## InVC2 in R3m, +1.5% biaxial strain in the (11-20) plane
GGA-PBEsol results
calculated band gap: 0.59 eV

## SnGe<sub>3</sub>Se<sub>4</sub> in Pm
rVV10 results
calculated band gap: 0.57 eV

## Mg<sub>3</sub>GeO<sub>4</sub> in Cm
PBE0@PBE results
calculated band gap: 3.64 eV

## Ge3Si3N8 in Pm, -2.25% uniaxial strain along [010], other dimensions held
HSE06@PBE results
calculated band gap: 5.06 eV

## SnSi3O8 in P2/m
PBE0@PBE results
calculated band gap: 5.83 eV

## RuPtInSb in Cm, -1.2% biaxial strain in the (001) plane
r2SCAN meta-GGA results
calculated band gap: 0.00 eV

## Ge4SSe3 in Pm, +1.2% uniaxial strain along [100]
HSE06@PBE results
calculated band gap: 1.61 eV
measured: GeS0.25Se0.75 (alloy, Pnma): band gap = 1.27 eV (nanostructure, diffuse reflectance)

## TiTaNbN3 in Pmm2, +2% uniaxial strain along [001], other dimensions held
DFT-LDA results
calculated band gap: 0.00 eV

## BaSrAl<sub>8</sub> in C2/m
r2SCAN meta-GGA results
calculated band gap: 0.00 eV

## Ta<sub>2</sub>NbN<sub>3</sub> in P-6
GGA-PBE results
calculated band gap: 0.00 eV

## Ti<sub>2</sub>Ta<sub>2</sub>NbIr<sub>5</sub> in P4/mmm
GGA-PBEsol results
calculated band gap: 0.00 eV

## Ti<sub>2</sub>GeO<sub>6</sub> in C2
vdW-DF2 results
calculated band gap: 3.34 eV

## YNbSe<sub>2</sub>Te<sub>2</sub> in P-6m2
optB88-vdW results
calculated band gap: 0.00 eV

## BAlP2 in P3m1
GW (G0W0@PBE) results
calculated band gap: 1.20 eV

## KGaGeO<sub>4</sub> in P6<sub>3</sub>
HSE06@PBE results
calculated band gap: 5.01 eV

## Ca<sub>2</sub>Bi in I4/mmm
SCAN results
remark: doubtful: the gap is so narrow that the bands may be crossed or inverted
calculated band gap: 0.11 eV